Computed values

tetragonal Cu$_3$MoTi$_4$ (#123), on the lattice of Ti4MoRu3 | DFT-HSE06 | density of states within about 0.2 eV of the Fermi energy: 0.603 states/eV per atom | DOS spin polarization near E$_F$: 7.41 % | largest local spin magnetic moment μ$_{spin}$: 0.917 μ_B
hexagonal GaV$_2$C (#194), +3.6% uniaxial strain along [11-20], other dimensions held | DFT-HSE06 | density of states within about 0.2 eV of the Fermi energy: 0.429 states/eV per atom | E$_{strained}$ − E$_{unstrained}$: 16.69 meV/atom | axial stress under uniaxial loading (tensile positive): 12.03 GPa
tetragonal VPbO$_2$H (#123), on the lattice of BaVO2H | DFT-PBEsol | density of states within about 0.2 eV of the Fermi energy: 0.442 states/eV per atom | DOS spin polarization near E$_F$: 54.57 % | largest local spin magnetic moment μ$_{spin}$: 1.325 μ_B
tetragonal CuTa (#123) | DFT-r2SCAN | density of states within about 0.2 eV of the Fermi energy: 0.820 states/eV per atom | Fermi velocity averaged over the Fermi surface: 5.205 10⁵ m/s | Drude ħω_p (rms average over x, y and z): 6.946 eV | free-carrier plasma energy in the ab plane: 7.796 eV | c-axis Drude plasma frequency: 4.817 eV | (ρλ)_avg over directions: 6.551 10⁻¹⁶ Ω m²
Sc2ZnAl3 (R-3m), +1.5% biaxial strain in the (0001) plane, other dimensions held | DFT-HSE06 | density of states within about 0.2 eV of the Fermi energy: 0.562 states/eV per atom | E$_{strained}$ − E$_{unstrained}$: 5.579 meV/atom | half-trace of the in-plane stress tensor (compression negative): 3.213 GPa
Ti2NiH2 (I4/mmm) | DFT-r2SCAN | density of states within about 0.2 eV of the Fermi energy: 0.882 states/eV per atom
L12 Mn$_3$Ge (#221), -2.4% uniaxial strain along [001] | DFT-HSE06 | density of states within about 0.2 eV of the Fermi energy: 0.586 states/eV per atom | DOS spin polarization near E$_F$: -55.67 % | largest local spin magnetic moment μ$_{spin}$: 4.323 μ_B; vs measured: unstrained Mn3Ge (Pm-3m): ordered moment = 0.87 μB (powder, for Mn, saturation magnetisation per Mn)
CuInBi (P63mc) | DFT-r2SCAN | density of states within about 0.2 eV of the Fermi energy: 0.438 states/eV per atom
tetragonal TiLaN$_2$ (#123), on the lattice of LaMoN2 | DFT (LDA) | density of states within about 0.2 eV of the Fermi energy: 0.509 states/eV per atom | Fermi velocity averaged over the Fermi surface: 2.764 10⁵ m/s
Mo2TaSi3 (Amm2) | r2SCAN+SOC | density of states within about 0.2 eV of the Fermi energy: 0.462 states/eV per atom
tetragonal GaPd$_8$ (#139) | DFT-PBEsol | density of states within about 0.2 eV of the Fermi energy: 1.102 states/eV per atom | Hill shear modulus: 51.81 GPa | isotropic Young's modulus in the Voigt–Reuss–Hill (VRH) scheme: 143.0 GPa | C$_{11}$: 292.4 GPa | C$_{12}$: 124.5 GPa | C$_{13}$: 181.0 GPa
monoclinic In$_2$Ag$_2$Se$_3$S (#6), +2% uniaxial strain along [010] | optB86b-vdW | density of states within about 0.2 eV of the Fermi energy: 0.055 states/eV per atom